Computed values

Compound  Symmetry  System  Theory  Remark  Result  experiment
Bi2SeS  R3m  -  DFT (LDA)  without LO-TO splitting  highest zone-center phonon frequency 164 cm⁻¹  -
rhombohedral Ba1 F6 Pb1  R-3, No. 148  under +6.75% shear between [1-100] and [0001]  DFT-r2SCAN  without LO-TO splitting  highest zone-center phonon frequency 515 cm⁻¹  -
hexagonal Co3 Mo2 Pt1  P-6m2, No. 187  -  DFT-HSE06  doubtful  formation energy 0.1 eV per atom  -
monoclinic Li2 Na2 O4 Zr1  C2/m, No. 12  -  MACE-MPA-0 (machine-learned potential)  -  bulk modulus 61 GPa  -
AlB2-type MnB₂  -  under +1.12% shear between [0001] and [11-20]  OFR2  -  density of states within about 0.4 eV of the Fermi level 0.207 states/eV per atom; largest spin moment on one atom 2.512 μB; energy relative to the unstrained cell 0.385 meV/atom; shear stress 1.436 GPa  unstrained MnB2 (P6/mmm): ordered moment = 2.6 μB (for Mn, by neutron diffraction)
tetragonal Ca1 P4 Pd2  I4/mmm, No. 139  -  DFT-r2SCAN  -  calculated band gap 0.0 eV  -
monoclinic B1 Ga1 In2 P4  Pm, No. 6  -  DFT-HSE06  -  volume 20 Å³ per atom  -
rhombohedral Ge4 Sn1  R3m, No. 160  at 3 gigapascals  DFT-PBEsol  -  density of states within about 0.2 eV of the Fermi level 0.051 states/eV per atom  -
trigonal As1 H1 Hg1 Si1  P3m1, No. 156  -  MN15-L  -  mean electron effective mass 0.25 electron masses  -
hexagonal Ge1 Si3  P-6m2, No. 187  -  DFT-r2SCAN  -  volume 21 Å³ per atom  -
tetragonal Rh1 V1 Zn1  P4/nmm, No. 129  -  DFT-PBEsol  -  density of states within about 0.4 eV of the Fermi level 0.671 states/eV per atom  -
cubic Mg1 Pt4 Sb4 Y3  P-43m, No. 215  -  DFT-r2SCAN  -  volume 23 Å³ per atom  -
tetragonal Ag1 As3 Ti2  P-4m2, No. 115  -  rSCAN  -  volume 17 Å³ per atom  -
tetragonal As3 Cs2 Mg4 Na2 Sb1  I4mm, No. 107  (001) in-plane biaxial strain of -3.6%  DFT-r2SCAN  without LO-TO splitting  highest zone-center phonon frequency 364 cm⁻¹  -
tetragonal Ge1 Ni2 Pd1 Pt1 Si1  P4mm, No. 99  -  DFT-r2SCAN  -  formation energy -0.5 eV per atom  -
orthorhombic Al1 Cs1 S1 Se1  Ama2, No. 40  -  DFT-r2SCAN  -  mean electron effective mass 0.37 electron masses  -